chalcopyrite cadmium germanium phosphide (#122), (110) plane strained biaxially by -1%
functional: PBEsol
theoretical band-gap energy: 0.88 eV
observed: unstrained CdGeP2 (I-42d): band gap = 1.72 eV

ordered PbS$_{0.8}$Se$_{0.2}$ (#12)
functional: HSE06
theoretical band-gap energy: 0.71 eV

ordered Ba$_{1.5}$Sr$_{0.5}$MgP$_2$ (#8)
functional: GW (G0W0@HSE06)
theoretical band-gap energy: 1.85 eV

ordered AlP$_{0.75}$As$_{0.25}$ (#115), +1.6% axial strain along [100] at fixed cross-section
functional: OFR2
theoretical band-gap energy: 1.47 eV